DFT results

Cs3Ag3Bi2 [Cmcm]; r²SCAN+rVV10; magnetic moment: 0.00 μ_B/atom
Li3Ba2Sb4 [Ibam]; r²SCAN+rVV10; magnetic moment: 0.00 μ_B/atom
CsVI3 [P6_3/mmc]; PBE; calculated density: 4.59 g/cc; energy relative to competing phases: -20 meV atom⁻¹; cohesive energy: 2.95 eV atom⁻¹
HgCdO2 [Cm]; PET-MAD, harmonic (on a structure that the potential relaxed and DFT didn't); MLIP-predicted lowest ω_opt(Γ) (< 0 if imaginary): 9 1/cm; MLIP highest zone-center phonon frequency without the non-analytical correction: 707 1/cm; minimum phonon frequency over cell-doubling q-points with a machine-learned interatomic potential (negative values denote imaginary frequencies): 5 1/cm; MLIP minimum phonon frequency ω_min (negative if imaginary, otherwise 0): 0 1/cm; maximum phonon frequency (machine-learning potential): 707 1/cm; MLIP-predicted mean phonon wavenumber: 244 1/cm
Co2TeSe [P-6m2]; r²SCAN+rVV10; V/N: 17.1 A^3/atom
MgCoGa2 [P21/c]; r²SCAN+rVV10; calculated density: 6.28 g/cc; energy relative to competing phases: -17 meV atom⁻¹; cohesive energy: 3.44 eV atom⁻¹; total density of states (TDOS) at E_F: 0.15 per eV per atom
Li5Fe2H13 [R-3]; PBE; enthalpy of formation: -0.16 eV atom⁻¹
LiZnP [F-43m]; r²SCANh; V/N: 15.5 A^3/atom; vs observed: volume = 16.08 Å³/atom (diffraction)